Computed values

LaNbO4 (P2/c), (010) surface, 5.7 Å film by DFT-HSE06 → theoretical bandgap 5.91 eV; vs observed: bulk LaNbO4 (monoclinic fergusonite, C2/c): band gap = 4.35 eV (powder, UV-vis diffuse reflectance)
cadmium titanate (Pmc21, No. 26), neutral Va(Ti), 40-atom supercell by r²SCAN+D3(BJ)-ATM → theoretical maximum gap around the Fermi energy 1.541 eV, theoretical electronic gap between occupied and empty levels 0.000 eV; vs observed: undoped CdTiO3 (phase not stated): band gap = 2.8 eV
Zr2Pt3NiSi4 (P-4m2, No. 115), neutral Va(Pt) (5-fold site), 40-atom supercell, elemental reference states by DFT-HSE06 (remark: doubtful: it includes the strain energy of another functional's geometry) → defect formation enthalpy ΔHf 4.00 eV
NiAu2Zn (P4/mmm, No. 123), neutral Ni(Au), 32-atom supercell, elemental reference states by PET-OMat-S (machine-learned potential) → defect formation enthalpy ΔHf 0.24 eV
Hf2V2C3 (C2/m) by HSEsol → near-Fermi-level density of states (DOS, window half-width ≈ 0.4 eV) 0.280 states/eV per atom
Nb4SnC2S (P-6m2), (11-20) surface, 6.5 Å film by r²SCAN+SOC (remark: doubtful) → near-Fermi-level density of states (DOS, window half-width ≈ 0.2 eV) 0.596 states/eV per atom
Sc8As3Te4S (R-3m, No. 166) by optB88-vdW → near-Fermi-level density of states (DOS, window half-width ≈ 0.4 eV) 0.510 states/eV per atom
quadruple perovskite YMn3Al4O12 by DFT (LDA) (remark: not the ground state; doubtful: it includes the strain energy of another functional's geometry) → formation enthalpy -2.94 eV atom⁻¹
ordered Hg0.5Zn0.5S0.5Se0.5 (Pm, No. 6) by r²SCAN+SOC → average electron effective mass 0.07 m_e
MgScInS4 (Imma, No. 74), Bi(Sc), sublattice concentration 1/4 by DFT-HSE06 → a-axis length 7.584 Å, b 7.643 Å, c-axis length 10.77 Å, average nearest-neighbor distance at the 6-coordinate dopant site 2.760 Å, change in average atomic volume 2.369 %
Ba2Pd4AuSb3 (P-4m2, No. 115), neutral Va(Pd) (site 1 of 3), 30-atom supercell by vdW-DF2 → near-Fermi-level density of states (DOS, window half-width ≈ 0.4 eV) 0.514 states/eV per atom
HfNb2Se6 (C2/m, No. 12), two-dimensional (2D) nanosheet, 2 layers thick by r²SCAN+D3(BJ) → near-Fermi-level density of states (DOS, window half-width ≈ 0.2 eV) 0.551 states/eV per atom
La3W2N6(101) (I4/mmm, No. 139), 3.9 Å slab by DFT-PBEsol → surface energy 1.49 J m-2
Mg4Au3As (R-3m) by DFT-HSE06 (remark: doubtful: it includes the strain energy of another functional's geometry) → formation enthalpy -0.50 eV atom⁻¹
AgCu7 (P4/mmm), (110) surface, 7.4 Å film by r²SCAN+D3(BJ) → work function 4.46 eV
RuPdGaAl (F-43m, No. 216), Ni(Al), 12.5% Ni doping by vdW-DF2 → near-Fermi-level density of states (DOS, window half-width ≈ 0.4 eV) 0.496 states/eV per atom
Y2ScRh3 (P4/mmm, No. 123) by DFT-r2SCAN → a-axis length 3.343 Å, c-axis length 10.11 Å, calculated density 7.812 g/cm³, average nearest-neighbour interatomic distance 2.876 Å, shortest interatomic distance d_min 2.819 Å
Pt5GaBi (P4/mmm), Sb substituting for Bi, 1 in 4 by N12 → near-Fermi-level density of states (DOS, window half-width ≈ 0.4 eV) 0.381 states/eV per atom
Sr3MgP (Pm-3m, No. 221), As(P), sublattice concentration 1/8 by PET-OMat-S (machine-learned potential) → energy of substitution 0.12 eV
ZrTe2S (P21/m) by HSE06+D3(BJ) → near-Fermi-level density of states (DOS, window half-width ≈ 0.4 eV) 0.161 states/eV per atom
NaAlSe2 (I-42d), neutral Se vacancy, 32-atom cell by B1WC → theoretical maximum gap around the Fermi energy 3.356 eV, theoretical electronic gap between occupied and empty levels 3.356 eV
M-yttrium niobate, Sc(Nb), sublattice concentration 1/4 by DFT-r2SCAN → energy of substitution 3.66 eV
SrLu2F8 (C2/m, No. 12) by DFT-HSE06 → median optical transition energy 15.30 eV
A15 Nb3Ga by DFT-r2SCAN → near-Fermi-level density of states (DOS, window half-width ≈ 0.4 eV) 1.203 states/eV per atom
Pd3Se2 (R32, No. 155), neutral Pd(Se), 45-atom supercell by r²SCAN+SOC → near-Fermi-level density of states (DOS, window half-width ≈ 0.4 eV) 0.494 states/eV per atom
NbV2Ga2 (C2/m), (001) surface, 4.8 Å film by HSE03 → total magnetic moment per atom 0.79 Bohr magnetons per atom
TaTi4C5(001) (I4/m, No. 87), 6.5 Å slab by DFT-r2SCAN → average nearest-neighbour interatomic distance 2.127 Å, slab thickness between the outermost nuclei 4.419 Å, shortest interatomic distance d_min 2.066 Å
KRhSe2(10-10) (P-3m1, No. 164), 13.2 Å slab by TASK → theoretical bandgap 0.97 eV
ordered ZnS0.5Se0.5 (Cm, No. 8), neutral Va(Se) (site 2 of 4), 32-atom supercell by MS-PBEl → theoretical maximum gap around the Fermi energy 1.993 eV, theoretical electronic gap between occupied and empty levels 1.993 eV
Ca3Al2Si2(010) (Immm, No. 71), 11.1 Å slab by BLYP (remark: doubtful: it includes the strain energy of another functional's geometry) → surface energy 0.85 J m-2
Fe5Ni(010) (C2/m, No. 12), 14.6 Å slab by DFT-PBEsol (remark: not the ground state; doubtful) → near-Fermi-level density of states (DOS, window half-width ≈ 0.2 eV) 1.396 states/eV per atom, spin polarization near EF -8.63 %, highest spin moment of any atom 2.870 μ_B
Si2CGe(110) (Fmm2, No. 42), 4.9 Å slab by DFT-r2SCAN → surface energy 1.25 J m-2